{"compound": "FeNa4O3", "space_group": "Cc, monoclinic", "system": "+1% [001] uniaxial strain", "method": "DFT-PBEsol", "cell volume per atom [Å^3/atom]": 14.9, "lab value": "unstrained FeNa4O3 (Cc): volume = 14.99 Å³/atom (diffraction)"}
{"compound": "SiGe", "space_group": "Cm, monoclinic", "system": "+2.4% [010] uniaxial strain, lateral dimensions fixed", "method": "DFT (LDA)", "directionally averaged hole effective mass (harmonic mean) [m₀]": 0.148}
{"compound": "OsSe2", "space_group": "Pnnm", "method": "DFT-PBE", "arithmetic mean of the Voigt and Reuss shear moduli [GPa]": 92.07, "Young's modulus E in the Hill approximation [GPa]": 226.6, "Poisson's ratio νH in the Hill approximation": 0.230, "longitudinal wave velocity of the polycrystalline aggregate [km/s]": 5.102, "shear sound speed (polycrystalline) [km/s]": 3.020}
{"compound": "Mn3GaN", "space_group": "Pm-3m", "method": "PET-OMat-S (machine-learned potential)", "enthalpy of formation [eV atom⁻¹]": -0.34}
{"compound": "BiSnSbTe4", "system": "free-standing 2D crystal", "method": "DFT-PBE", "conduction band minimum below the vacuum level [eV]": 4.24}
{"compound": "akimotoite (MgSiO3)", "space_group": "R-3, rhombohedral", "method": "DFT-PBEsol", "cell volume per atom [Å^3/atom]": 8.9, "lab value": "volume = 8.75 Å³/atom (diffraction)"}
{"compound": "MoLu2N2O2", "space_group": "P-6m2, hexagonal", "system": "under 2.5 GPa", "method": "CHGNet 0.3.0 (machine-learned potential)", "cell volume per atom [Å^3/atom]": 13.1}
{"compound": "ZnMgSe2", "space_group": "R3m, rhombohedral", "system": "+3% [0001] uniaxial strain, lateral dimensions fixed", "method": "DFT-PBEsol", "remark": "without LO-TO splitting", "maximum zone-center phonon frequency (no LO-TO splitting) [cm^-1]": 277}